Crystal; Space group; System; Theory; Remark; Result; measured
Ba2LaNbO6; I4/m; -; HSE06; -; computed minimum direct band gap 4.730 eV; -
LiTiPdGa; F-43m; -; PET-OMAD-S+D3(BJ) (machine-learned potential); -; enthalpy of formation -0.62 eV per atom; -
LaAgSi; I41md; -2.4% biaxial strain in the (001) plane; PET-MAD-S 1.6 (machine-learned potential); -; lowest optical phonon frequency at Γ (imaginary shown as negative) 77.75 cm⁻¹; -
Al4AsSb3; P3m1; +1.5% uniaxial strain along [0001]; r2SCAN; -; "unit cell dimension a 4.260 Å; c-axis lattice parameter 14.30 Å; theoretical density 4.050 g/cm3; ⟨dNN⟩ 2.601 Å; shortest As–neighbor distance in the first coordination shell 2.498 Å; longest As bond length in the first coordination shell 2.572 Å"; -
Sr2PdSe; R-3m; on the lattice of Ba2PdSe; r2SCAN; -; "⟨dNN⟩ 3.286 Å; mean Sr-site bond distance (CN = 6) 3.292 Å"; -
hexagonal Li3Sb; P63/mmc; -; HSE06; -; "unit cell dimension a 4.656 Å; c-axis lattice parameter 8.290 Å; theoretical density 3.042 g/cm3; ⟨dNN⟩ 2.690 Å"; a = 4.71, c = 8.326 Å (α, Na3As type, high-temperature phase, above 923 K), density = 2.96 g/cm³ (hexagonal, calculated from crystal structure)
T-yttrium niobate; -; +0.8% biaxial strain in the (001) plane; PBE0; -; computed bandgap 6.20 eV; unstrained YNbO4 (monoclinic fergusonite, C2/c): band gap = 4.55 eV (powder, UV-vis diffuse reflectance)
Pb2MgS3; P-3m1; -; PET-OMat-S (machine-learned potential); -; lowest optical phonon frequency at Γ (imaginary shown as negative) 51.72 cm⁻¹; -
CaThI2Br4; C2; -; rVV10; -; me* 1.15 m_0; -
MgSnCl6; R-3; -; PBEsol+U; -; computed bandgap 2.28 eV; -
Cs2AcLaSe3S; Pm; -; PBEsol; -; enthalpy of formation -1.81 eV per atom; -
WC-type zirconium monotelluride; -; -; PET-OMAD-S (machine-learned potential); -; mean atomic volume 23.4 Å³ per atom; volume = 23.68 Å³/atom (diffraction)
Ba2CN2BrI; Cm; -; PBEsol; doubtful; me* 0.43 m_0; -
Y2Se3 (yttrium(III) selenide); C2/m; +1.5% biaxial strain in the (001) plane; HSE06; -; computed bandgap 2.04 eV; -
VCuGa2; P4/mmm; -; PBEsol; -; electrical resistivity at 300 K 8.8 μΩ·cm; -
HfZn; P4/nmm; -; r2SCAN; without LO-TO splitting; top zone-centre optical mode 177 cm⁻¹; -